{"compound": "chalcopyrite ZnSiAs2", "space_group": "I-42d", "method": "r²SCAN", "average volume per atom [A^3/atom]": 21.5}
{"compound": "tetragonal ytterbium dicarbide", "method": "r²SCAN+rVV10", "remark": "the magnetic order is undecided", "maximum local magnetic moment [μ_B]": 0.31, "μ_0M_s [T]": 0.00, "Fermi-level spin polarization magnitude [%]": 0.0, "energy by which FM order is favored over the best competing order [meV per magnetic atom]": -2}
{"compound": "chalcopyrite copper gallium disulfide", "method": "HSE06", "theoretical direct gap Eg^dir [eV]": 2.15, "measured": "band gap 2.43 eV (chalcopyrite, direct)"}
{"compound": "cubic lanthanum cobalt oxide", "space_group": "Pm-3m, #221", "method": "r²SCAN+U", "formation energy per atom [eV atom⁻¹]": -2.50, "measured": "LaCoO3 (R-3c): formation enthalpy -1232 kJ/mol (powder, 298.15 K, acid solution calorimetry)"}